{"formula": "tetragonal Mn₂FeGe", "sg": "P4/mmm", "xc": "r²SCAN", "colour CIELAB (L*)": 80, "colour CIELAB (a*)": -2, "colour CIELAB (b*)": 5, "colour CIELAB (C*)": 5}
{"formula": "Rb3Tl3PtO8", "sg": "R-3m", "xc": "r²SCAN", "electron mass (in the ab plane) [m_e]": 0.55, "electron mass (along c) [m_e]": 0.52}
{"formula": "tetragonal BaPdSnGe₂", "sg": "I4mm", "xc": "r²SCAN", "absorption of a small sphere in water (400 to 700 nm) [μm²/μm³]": 16, "absorption of a small sphere in water (700 to 1350 nm) [μm²/μm³]": 6.3}
{"formula": "monoclinic Tl₂Cu₂HfS₄", "sg": "C2/m", "xc": "r2SCAN shifted to the HSE06 gap", "refractive index at long wavelengths": 2.98, "electronic permittivity": 8.86, "refractive index at 589 nm": 3.42, "birefringence at long wavelengths": 0.213, "birefringence at 589 nm": 0.255, "onset of direct absorption at 1 per μm [eV]": 1.49}
{"formula": "triclinic Cr₂S₃ (chromium sesquisulfide)", "sg": "P1̄", "xc": "HSE06", "computed least direct gap [eV]": 1.73, "measured": "Cr2S3 (R-3): band gap = 0.98 eV (powder, UV-Vis absorption)"}
{"formula": "triclinic Ba₃Sr(C₂O₄)₄", "sg": "P1", "xc": "r2SCAN with spin–orbit coupling", "valence spin splitting [meV]": 3, "conduction spin splitting [meV]": 0.00}
{"formula": "orthorhombic CaLa₃O₄Se₃", "sg": "Amm2", "xc": "r²SCAN", "density [g/cm³]": 5.48}
{"formula": "tetragonal LaTiIr₂Al", "sg": "I4̄m2", "xc": "r²SCAN", "interband ε2 (0.5 eV)": 56, "interband ε2 (0.75 eV)": 52, "interband ε2 (1 eV)": 34, "interband ε2 (1.25 eV)": 23, "interband ε2 (1.5 eV)": 17, "interband ε2 (2 eV)": 15}
{"formula": "Sc4GeAs2S", "sg": "P2/m", "xc": "r²SCAN", "field gradient Vzz (Ge) [×10²¹ V/m²]": 2.00, "field gradient's asymmetry (Ge)": 1, "quadrupole coupling size (Ge) [MHz]": 9.50, "highest NQR line (Ge) [MHz]": 1.45, "field gradient Vzz (S) [×10²¹ V/m²]": -0.93, "field gradient's asymmetry (S)": 0.60}
{"formula": "rhombohedral Na₃CoSc₃O₈", "sg": "R3̄m", "xc": "r2SCAN+U", "mean spins with what they induce (Co) [μB]": 1}
{"formula": "La2Rh4InSn3", "sg": "P-4m2", "xc": "r²SCAN", "mean Bader charge (La) [e]": 1.61, "mean Bader charge (Rh) [e]": -1.01, "mean Bader charge (In) [e]": 0.28, "mean Bader charge (Sn) [e]": 0.17}
{"formula": "ZrSbS4", "sg": "C2/m", "xc": "r2SCAN+rVV10", "energy of formation [eV per atom]": -0.97}